Crystal, Symmetry, System, Functional, Remark, Calculated Eg (direct) [eV], expt.
C2SiTi, #156, -1.2% equibiaxial strain in (0001), DFT-LDA, -, 0.944, -
Ga5P3As2, R3m, -2.25% biaxial strain in the (0001) plane, vdW-DF2, doubtful: the gap is so narrow that the bands may be crossed or inverted, 0.032, "GaP0.6As0.4 (alloy, F-43m): smallest direct gap = 2.16 eV (polycrystal, 1e+17 carriers per cm³, 300 K, electroreflectance)"
ordered GeS0.125Se0.875, #6, -2.4% equibiaxial strain in (001), HSE06@PBE, -, 1.059, -
Hg11Ga4P4Cl16, C2/m, +2% uniaxial strain along [001], DFT-LDA, -, 2.369, -
GeHf2O6, #21, +0.5% equibiaxial strain in (100), HSE06@PBE, -, 6.108, -
ordered Zr0.75Hf0.25O2, #25, uniaxial strain ε = +1% along [001], GGA-PBEsol, -, 4.214, -
InO3Sc, #155, +1.6% axial strain along [11-20] at fixed cross-section, GGA-PBEsol, -, 2.948, -
NbS2Se2Tl3, #42, -, HSE06@PBE, -, 2.394, -
C2N2Se2Sr, #15, -, GGA-PBE, -, 3.299, -
wurtzite InP, P63mc, -, PBEsol0, -, 2.094, "InP (P63mc): band gap = 1.42 eV (nanostructure, 300 K, photoluminescence)"
ordered GeS0.5Se0.5, #31, "under biaxial strain of +2.4% in the (010) plane, other dimensions fixed", TASK, -, 1.904, "unstrained GeS0.5Se0.5 (alloy, Pnma): smallest direct gap = 1.38 eV (polarised absorption and photoreflectance)"
chalcopyrite copper indium ditelluride, -, -, PBE+D4, doubtful: the gap is so narrow that the bands may be crossed or inverted, 0.051, "band gap = 0.93 eV (polycrystal, 295 K, diffuse reflectance)"
tetragonal barium metatitanate, -, -, revPBE, -, 2.182, "smallest direct gap = 3.05 eV (tetragonal, single crystal, 298 K, from k^2 extrapolation, optical absorption edge)"
4H-carborundum, -, -, GW (G0W0 from PBE), -, 4.274, "SiC (cubic, F-43m): smallest direct gap = 6.0 eV (300 K)"
ordered Ge0.3Si0.7, #44, P = 2 GPa, GGA-PBEsol, -, 0.288, -
InN3Y2, #164, same cell size and shape as Sc2InN3, GW (G0W0 from PBE), -, 2.429, -
hexagonal gallium monophosphide, -, -, GW (G0W0 from PBE), -, 2.022, "GaP (P63mc): band gap = 2.19 eV (nanostructure, film, 10 K, photoluminescence excitation)"
Al2In2N5Y, #8, uniaxial strain ε = +2% along [010], GGA-PBE, -, 1.379, -
YIn2N3, Immm, -, GW (G0W0 from PBEsol), -, 0.911, -
N2OTi2, #36, -, GGA-PBE, -, 2.131, -
ordered MoSe0.75S1.25, #8, -1.2% equibiaxial strain in (100), r²SCAN+D3(BJ), -, 1.444, -
Mo2S6W, #8, uniaxial strain ε = -1.5% along [010], optB88-vdW, -, 1.357, -
Al4GaInN6, #156, P = 10 GPa, PBE0@PBE, -, 3.424, -
KLaO6Ti2, #38, -, DFT-LDA, -, 2.441, -